Computed values

We ran HSE06@PBE on In3GaSe3S [Pm] and found that its computed direct gap Eg,dir is 1.046 eV. We ran HSEsol on the (11-20) surface plane of ordered GaP0.4As0.6 [R3m, no. 160] (slab thickness = 7.9 Å) and found that its computed direct gap Eg,dir is 2.207 eV. Experiment gives bulk GaP0.4As0.6 (alloy, F-43m) a band gap of 1.91 eV (300 K). We ran r²SCAN on the (11-20) surface of Li2BiNbO6 [R-3] (5.3 Å film) and found that its computed direct gap Eg,dir is 1.741 eV. We ran PBE+D3 on the (001) surface plane of monoclinic AlGaO3 [C2/m, no. 12] (slab thickness = 16.5 Å) and found that its computed direct gap Eg,dir is 1.794 eV. Experiment gives AlGaO3 (alloy, R-3c) a band gap of 6.45 eV (film, XPS energy-loss onset).